Calculated properties

Calculations on hexagonal BiPO4 [P3121] with r2SCAN+rVV10 yield a ΔHf of -2.12 eV per atom. Experiment gives BiPO4 (monoclinic, P21/c) a formation enthalpy of -1173 kJ/mol.

With r2SCANh, we obtain for Ca12Bi7Ge12SbO48 [#148] a ΔHf of -2.19 eV per atom.

Calculations on Tl2Se3 [#15] with r²SCAN yield a ΔHf of -0.26 eV per atom.

Calculations on Mg2HgS3 [Fdd2] with r2SCAN+rVV10 yield a ΔHf of -1.16 eV per atom.

With r²SCAN, we obtain for ZrMoSi [Pnma] a ΔHf of -0.76 eV per atom.

With DFT-LDA, we obtain for Ga2SnTe [#122] a ΔHf of -0.10 eV per atom.

With GGA-PBEsol, we obtain for Y12Cu5In [#71] a ΔHf of -0.21 eV per atom.

With r²SCAN, we obtain for Ba3Cu4As4 [#71] a ΔHf of -0.64 eV per atom.

With r2SCAN+U, we obtain for LaCuO3 [Pm-3m] a ΔHf of -2.25 eV per atom.

With HSEsol, we obtain for Na2UTiO6 [#146] a ΔHf of -2.91 eV per atom.

Calculations on Hf2CoCuSn2 [#156] with r²SCAN yield a ΔHf of -0.36 eV per atom.

With r²SCAN, we obtain for Pb7SiO16 [#71] a ΔHf of -1.11 eV per atom.

Calculations on BiSc6S4 [#194] with r2SCAN+rVV10 yield a ΔHf of -1.68 eV per atom.

With r2SCAN+rVV10, we obtain for spinel MgSc2S4 a ΔHf of -2.07 eV per atom.

Calculations on Ba3ScN3 [#176] with r²SCAN yield a ΔHf of -0.77 eV per atom.

With r²SCAN, we obtain for BaGeTeO6 [#188] a ΔHf of -1.96 eV per atom.

With r²SCAN, we obtain for BeZnSi2As4 [#82] a ΔHf of -0.28 eV per atom.

Calculations on CaTeO4 [Pbcn] with r2SCAN+rVV10 yield a ΔHf of -2.04 eV per atom.

With r²SCAN, we obtain for IrGe [#62] a ΔHf of -0.34 eV per atom. In the lab, IrGe (Pnma) shows a formation enthalpy of -66.21 kJ/mol (direct synthesis calorimetry).

Calculations on TbBi2O4Cl [#123] with r2SCAN+D4 yield a ΔHf of -2.30 eV per atom.

Calculations on CdGeN2 [Pna21] with r2SCAN+rVV10 yield a ΔHf of -0.15 eV per atom.

Calculations on Cu16In7RhO32 [#5] with r2SCAN+U yield a ΔHf of -1.07 eV per atom.

With r2SCAN+U+rVV10, we obtain for ZrMoO4 [#141] a ΔHf of -2.92 eV per atom.

Calculations on PbO [Pmn21] with r2SCAN+rVV10 yield a ΔHf of -1.24 eV per atom. As measured, PbO (phase not stated) has a formation enthalpy of -217.32 kJ/mol (298.15 K).

Calculations on RaV4O10 [#2] with r2SCAN+U yield a ΔHf of -2.59 eV per atom.

Calculations on V6GeSi [Pm-3] with r²SCAN yield a ΔHf of -0.45 eV per atom.

Calculations on rocksalt BeTe with HSE yield a ΔHf of 0.09 eV per atom.

With r²SCAN, we obtain for Lu4AlN3 [#194] a ΔHf of -1.60 eV per atom.

With revTPSS, we obtain for Pt2Au [#164] a ΔHf of 0.04 eV per atom.

Calculations on MgGa [#88] with r²SCAN yield a ΔHf of -0.17 eV per atom. Experimentally, it has a formation enthalpy of -26 kJ/mol, or -0.13474 eV/atom (referred to solid Mg and solid Ga).

With rev-vdW-DF2, we obtain for Sb2Se2S [#160] a ΔHf of -0.25 eV per atom.

Calculations on Ca2Au5Zn5 [#47] with r²SCAN yield a ΔHf of -0.49 eV per atom.